Calculated properties

PbMn₄Se₂Te₃ (space group I-4m2), fixed PbCd₄Se₂Te₃ cell; AM05; maximum atom-resolved spin moment 4.803 Bohr magnetons
stibivanite (Sb2VO5) (space group C2/c), spins ferromagnetic; vdW-DF; maximum atom-resolved spin moment 1.009 Bohr magnetons
MnZrO₃ (space group R3c), (0001) in-plane biaxial strain of +1.5%; PBEsol; maximum atom-resolved spin moment 4.315 Bohr magnetons; strain energy per atom 4.335 meV/atom; mean in-plane stress (negative in compression) 4.111 GPa
TlTiSe₂ (space group C2/c); HSE06; maximum atom-resolved spin moment 0.895 Bohr magnetons
Ca₂MnO₃Br (space group P4/nmm); HSE06+D3(BJ) (remark: not the ground state); maximum atom-resolved spin moment 3.356 Bohr magnetons
Na₂CoF₂Cl₂ (space group C2/m), +−+− spin arrangement; HSE06; maximum atom-resolved spin moment 2.708 Bohr magnetons
Eu₂CN₂O₂ (space group P-3m1); HSE06; maximum atom-resolved spin moment 5.904 Bohr magnetons
Cs₂LiCrF₆ (space group P-3m1); r2SCAN (remark: doubtful: differences from other cells or methods may come from unequal k-meshes, smearings or other settings); maximum atom-resolved spin moment 2.384 Bohr magnetons
LuVPO (space group Pmma); BEEF-vdW; maximum atom-resolved spin moment 2.205 Bohr magnetons
PbCuF₄ (space group C2/m); PBEsol+SOC; maximum atom-resolved spin moment 0.672 Bohr magnetons; maximum on-site orbital magnetic moment (absolute value) 0.041 Bohr magnetons
NpNi₂Si₂ (space group I4/mmm), (110) in-plane biaxial strain of +2.25%; WC; maximum atom-resolved spin moment 3.309 Bohr magnetons
SrRuTeO₆ (space group P312), -2.25% (0001) biaxial strain, out-of-plane dimension fixed; LDA; maximum atom-resolved spin moment 1.395 Bohr magnetons
Ba₂TiRuO₆ (space group I4/mmm); HSE06; maximum atom-resolved spin moment 1.303 Bohr magnetons
CrO (space group P4₂/mmc); LDA; maximum atom-resolved spin moment 2.537 Bohr magnetons
Na₂MnSnO₄ (space group P2/m), ferromagnetic; r2SCAN; maximum atom-resolved spin moment 4.515 Bohr magnetons
RbFeI3 (space group P63/mmc), spins up-up-down-down; MS1; maximum atom-resolved spin moment 3.456 Bohr magnetons; energy difference E − E(ferromagnetic start) -20.29 meV per Fe atom
Mn₃Se₄ (space group P6₃/m), ferromagnetic (0001) sheets with alternating magnetization; HSE06; maximum atom-resolved spin moment 4.236 Bohr magnetons
CuF₂ (space group Cmce), fixed AuF₂ cell; optB88-vdW (remark: doubtful: the run may have ended in a false, metastable or unconverged electronic or spin state); maximum atom-resolved spin moment 0.000 Bohr magnetons; vs experiment: unstrained CuF2 (monoclinic distorted rutile, P21/c): ordered moment = 0.75 μB (for Cu, neutron powder diffraction)
RuTiTaO₆ (space group P4₂nm), -1.5% (001) biaxial strain, out-of-plane dimension fixed; HSE06; maximum atom-resolved spin moment 0.846 Bohr magnetons
ZrVS₃Se (space group Pm), -1.5% uniaxial strain parallel to [010]; HSE06; maximum atom-resolved spin moment 1.159 Bohr magnetons
Y₂Co₆Al₃B (space group P-6m2); optB88-vdW (remark: doubtful); maximum atom-resolved spin moment 0.000 Bohr magnetons
BaCoSe₂O₈ (space group R-3), uud spin arrangement; PBEsol; maximum atom-resolved spin moment 2.468 Bohr magnetons; energy relative to the state initialized with parallel spins 1.920 meV per Co atom
PuO (space group R-3m); PBEsol+SOC; maximum atom-resolved spin moment 4.327 Bohr magnetons; maximum on-site orbital magnetic moment (absolute value) 1.839 Bohr magnetons
TiVO₄ (space group I4₁md); HSE06; maximum atom-resolved spin moment 0.985 Bohr magnetons
KRbU2O6 (space group Fm-3m), +2% uniaxial strain along [111]; PBEsol; maximum atom-resolved spin moment 1.054 Bohr magnetons; median photon energy hν for optical transitions 6.417 eV; strain energy per atom 2.557 meV/atom; uniaxial stress σ (positive in tension) 2.714 GPa
VZrPt₂S₈ (space group P3m1), pressurized to 0.5 GPa; HSE06+D3(BJ); maximum atom-resolved spin moment 1.261 Bohr magnetons
Ca₃Fe₂O₅Br₂ (space group I4/mmm), (001) in-plane biaxial strain of -3%; r2SCAN+D3(BJ) (remark: doubtful: the k-mesh, or the interpolation on it, may be too coarse); maximum atom-resolved spin moment 3.699 Bohr magnetons
PrSCl (space group P4/nmm); B3LYP; maximum atom-resolved spin moment 1.912 Bohr magnetons
MoCo₃B₂ (space group P6/mmm), fixed NbCo₃B₂ cell; PBEsol+SOC; maximum atom-resolved spin moment 0.000 Bohr magnetons
C6H8Cl6Cu2N4 (space group P-1); rVV10 (remark: not the ground state); maximum atom-resolved spin moment 0.517 Bohr magnetons
CsUAuSe₃ (space group Cmcm); PBEsol+SOC; maximum atom-resolved spin moment 1.700 Bohr magnetons; maximum on-site orbital magnetic moment (absolute value) 2.586 Bohr magnetons
Sc4CoCu3 (space group P4/mmm), -3.6% biaxial strain in the (001) plane, other dimensions held; LDA (remark: doubtful); maximum atom-resolved spin moment 0.000 Bohr magnetons; strain energy per atom 33.71 meV/atom